{"formula": "tetragonal HfNbTi2O8", "sg": "P422", "case": "biaxial ε∥ = -2.4%, (100) plane", "xc": "DFT (PBEsol)", "remark": "doubtful: the cells may differ in a second way, such as a distortion that only some of them made, so their differences needn't come from the stated change", "atomic volume [Å³/atom]": 10}
{"formula": "Janus MoSSe", "case": "constrained to the GeSSe lattice", "xc": "rev-vdW-DF2", "remark": "without LO-TO splitting", "top zone-centre optical mode [cm-1]": 307, "measured": "MoSSe (Janus 2H-type monolayer, P3m1): highest zone-centre phonon = 441 cm⁻¹ (monolayer, 298 K, Raman)"}
{"formula": "KScHf2O6", "sg": "Amm2", "case": "on the lattice of KScTi2O6", "xc": "DFT (PBEsol)", "hole conductivity effective mass (directional harmonic mean) [m_0]": 1.569}
{"formula": "rhombohedral ordered Sn0.2Si0.8C", "sg": "R3m", "case": "applied [1-100]–[0001] shear of +4.5%", "xc": "LAK", "hole conductivity effective mass (directional harmonic mean) [m_0]": 0.630}
{"formula": "trigonal ZrNb3Mo2N6", "sg": "P3m1", "xc": "DFT (PBE)", "density of states within about 0.4 eV of the Fermi energy [states/eV per atom]": 0.377}
{"formula": "ZrWFe2Si2", "sg": "Pm", "xc": "DFT (PBE)", "unit-cell parameter a [angstrom]": 6.349, "cell parameter along the b axis [angstrom]": 3.692, "unit cell dimension c [angstrom]": 10.60, "angle between the a and c axes of the conventional cell [deg]": 90.70}
{"formula": "cubic MoCo2Al", "sg": "Fm-3m", "case": "uniaxially strained by +3% along [001], zero transverse strain", "xc": "EAM (force field)", "ΔE vs. the undeformed cell [meV/atom]": 5.176, "stress along the uniaxial loading direction (positive for tension) [GPa]": 3.856}
{"formula": "CuInI3Br", "sg": "Cm", "xc": "PBE+D3(BJ)", "atomic volume [Å³/atom]": 32}
{"formula": "SnGeTe2", "sg": "R-3m", "case": "+1.2% biaxial strain in the (0001) plane", "xc": "DFT-LDA", "remark": "doubtful: the gap is so narrow that the bands may be crossed or inverted", "calculated band gap [eV]": 0.1}
{"formula": "rhombohedral CsBe2BO3F2", "sg": "R32", "xc": "r2SCAN meta-GGA", "atomic volume [Å³/atom]": 14, "measured": "volume = 13.58 Å³/atom (293 K, diffraction)"}
{"formula": "orthorhombic Pb2SnSe3", "sg": "Immm", "xc": "r2SCAN meta-GGA", "calculated minimum direct band gap [eV]": 0.194, "measured": "Pb2SnSe3 (alloy, Fm-3m): band gap = 0.1 eV (film, doped, 2 K, infrared Landau-level magneto-spectroscopy)"}
{"formula": "hcp Re", "xc": "r2SCAN meta-GGA", "unit-cell parameter a [angstrom]": 2.757, "unit cell dimension c [angstrom]": 4.469, "crystal density [g/cm^3]": 21.03, "average distance from each atom to its closest neighbor [angstrom]": 2.743, "shortest bond length from Re to its first coordination sphere [angstrom]": 2.743, "longest Re–X distance (X = first-shell neighbor) [angstrom]": 2.757, "measured": "a = 2.76, c = 4.458 Å (hexagonal), density = 21.04 g/cm³ (hexagonal close-packed)"}
{"formula": "monoclinic Fe3P2O10", "sg": "C2/m", "case": "uniaxial strain ∥ [100]: +2%", "xc": "DFT (PBE)", "atomic volume [Å³/atom]": 12}
{"formula": "Sn2SSe3", "sg": "P-3m1", "case": "-3% biaxial strain in the (0001) plane", "xc": "PBE+D3(BJ)", "remark": "doubtful: the gap is so narrow that the bands may be inverted", "hole conductivity effective mass (directional harmonic mean) [m_0]": 0.482}
{"formula": "tetragonal Pb2TiZrO6", "sg": "P4/mmm", "xc": "DFT (PBE)", "K0 [GPa]": 164, "measured": "PbZr0.5Ti0.5O3 (alloy): bulk modulus = 76 GPa (ceramic, sample possibly porous)"}
{"formula": "orthorhombic CdZn4SSe4", "sg": "Imm2", "xc": "DFT (PBEsol)", "unit-cell parameter a [angstrom]": 3.991, "cell parameter along the b axis [angstrom]": 4.009, "unit cell dimension c [angstrom]": 28.46, "crystal density [g/cm^3]": 5.265, "average distance from each atom to its closest neighbor [angstrom]": 2.429}